Simulation summary

| Crystal | Space group | Case | Method | Remark | Result | lab value |
|---|---|---|---|---|---|---|
| V3S5 | P-1 | W substituting for V (site 2 of 4), 1 in 12 | BEEF-vdW | - | DOS within ~0.4 eV of EF 0.547 states/eV per atom; spin polarization near EF 11.63 %; net spin magnetization integrated over the cell 5.989 μB; largest local spin magnetic moment μ_spin 1.554 μB | - |
| orthorhombic PbSn2HgTe4 | #47 | gold replacing tin (Au_Sn), on 1 of 8 sublattice sites | r²SCAN | doubtful: the cells may differ in a second way, such as a distortion that only some of them made, so their differences needn't come from the stated change | substitution energy 1.0 eV | - |
| tetragonal Ga4NbVP2O16 | #82 | - | LDA+U | doubtful: it includes the strain energy of another functional's geometry | ΔH_mix relative to Ga2VPO8 (P-4) and Ga2NbPO8 (P-4) 0.747 meV/atom | - |
| hexagonal CaZnSn | #186 | - | PET-OMAD-S (machine-learned potential) | - | mean atomic volume 23 Å^3/atom | volume 23.86 Å³/atom (diffraction) |
| hexagonal Co3NiCu2 | #187 | - | PET-OMat-S (machine-learned potential) | - | frequency of the lowest Γ-point optical mode (negative values denote imaginary frequencies) 61.20 cm⁻¹ | - |
| trigonal Zr5Te6 | #164 | yttrium replacing zirconium (Y_Zr) (site 1 of 4), on 1 of 15 sublattice sites | r²SCAN | - | cell length a 11.93 Å; cell parameter along the c axis 7.104 Å; mean distance between the dopant and its 6 nearest neighbours 3.062 Å; relative change in volume per atom 1.204 % | - |
| triclinic Hf4TaNbSe6Te6 | #1 | - | HSE06+D3(BJ) | - | DOS within ~0.4 eV of EF 0.323 states/eV per atom | - |
| tetragonal CaZrIr2 | #123 | neutral vacant calcium site (Vac_Ca), vs. pure elements, 32 atoms/cell | r2SCAN+SOC | - | formation enthalpy 3.0 eV | - |
| Bi2S2Se | - | nanosheet | r²SCAN | - | valence band maximum below the vacuum level 6.6 eV | - |
| monoclinic Zr13Re2Te12 | #8 | large pair separation | r2SCAN+D3(BJ)-ATM+SOC | doubtful: it includes the strain energy of another functional's geometry | energy change ΔE on forming the pair from isolated defects 1.102 eV | - |
| Ir3RhP8 | P1 | - | SevenNet-l3i5 (machine-learned potential) | - | bulk modulus 176 GPa | - |
| monoclinic W2SnS5Te | #8 | nanosheet, N = 2 layers | rVV10 | doubtful | EA 5.7 eV | - |
| orthorhombic Ca2Ti2S5O | #42 | - | HSE | - | formation energy per atom -1.9 eV per atom | - |
| L12 NbRu3 | Pm-3m | Cr substituting for Nb, 1 in 8 | GGA-PBEsol | doubtful | substitution energy 1.0 eV | - |
| monoclinic Ge4SSe3 | #6 | neutral selenium interstitial (Se_i), vs. pure elements, 32 atoms/cell | rVV10 | - | formation enthalpy 1.4 eV | - |
| triclinic In4Ga4Se7Te | #1 | zinc replacing indium (Zn_In) (site 1 of 4), on 1 of 8 sublattice sites | r2SCAN+D3(BJ) | - | substitution energy 0.7 eV | - |
| tetragonal Mg4MnPd5 | #123 | (110) surface plane, t_film = 6.4 Å | GGA-PBEsol | not the ground state | surface energy σ 1.4 J m⁻² | - |
| orthorhombic In4PAs3 | #31 | (100) surface plane, t_film = 10.7 Å | HISS | - | valence band maximum below the vacuum level 5.6 eV | - |
| triclinic Hf3Zr5N8 | #2 | carbon replacing nitrogen (C_N) (site 2 of 4), on 1 of 16 sublattice sites | GGA-PBEsol | - | DOS within ~0.4 eV of EF 0.298 states/eV per atom | - |
| hexagonal PbAt2 | #186 | nanosheet, N = 4 layers | r2SCAN+rVV10 | - | cleaving energy 0.2 J m⁻² | - |
| orthorhombic Ta2CN | #36 | neutral vacant tantalum site (Vac_Ta), 32 atoms/cell | r²SCAN | - | DOS within ~0.4 eV of EF 0.425 states/eV per atom | - |
| orthorhombic CdHgOSe | #29 | - | r²SCAN | - | calculated energy band gap 0.0 eV | - |
| tetragonal Ta2Mo | #129 | (100) surface plane, t_film = 8.0 Å | r²SCAN | - | surface energy σ 3.1 J m⁻² | - |
| tetragonal YTi2Rh2 | #139 | neutral hydrogen interstitial (H_i), vs. pure elements, 25 atoms/cell | HSE | doubtful: it includes the strain energy of another functional's geometry | formation enthalpy -0.2 eV | - |
| orthorhombic IrCu | #70 | - | r2SCAN+SOC | - | DOS within ~0.4 eV of EF 0.833 states/eV per atom | - |
| monoclinic Ba2SrPd9 | #12 | neutral barium interstitial (Ba_i), 36 atoms/cell | r2SCAN+SOC | - | DOS within ~0.4 eV of EF 0.543 states/eV per atom | - |
| monoclinic Nb5SiAs2 | #15 | neutral hydrogen interstitial (H_i), 32 atoms/cell | r²SCAN | - | max. displacement of host atoms 0.107 Å | - |
| GdPdSb2 | P4/nmm | (101) surface, 8.0 Å film | r²SCAN | - | calculated energy band gap 0.0 eV | - |
| RuRh7 | Fm-3m | neutral Rh vacancy (next to 10 Rh and 2 Ru), 32-atom cell | HSE | - | DOS within ~0.4 eV of EF 0.949 states/eV per atom | - |
| CrB-type TaB | - | - | r²SCAN | - | formation energy per atom -0.9 eV per atom | - |
| monoclinic Ag2CO3 | #11 | lutetium replacing silver (Lu_Ag), doped with 12.5% lutetium | mBEEF | - | calculated widest DOS gap near the Fermi level EF 1.036 eV; calculated gap between the highest occupied and lowest unoccupied levels 1.036 eV | undoped Ag2CO3 (monoclinic, P21/m): band gap 2.5 eV |
| monoclinic In3Ga5N8 | #8 | zinc replacing indium (Zn_In) (site 2 of 3), on 1 of 6 sublattice sites | r²SCAN | - | calculated widest DOS gap near the Fermi level EF 1.208 eV; calculated gap between the highest occupied and lowest unoccupied levels 0.000 eV | - |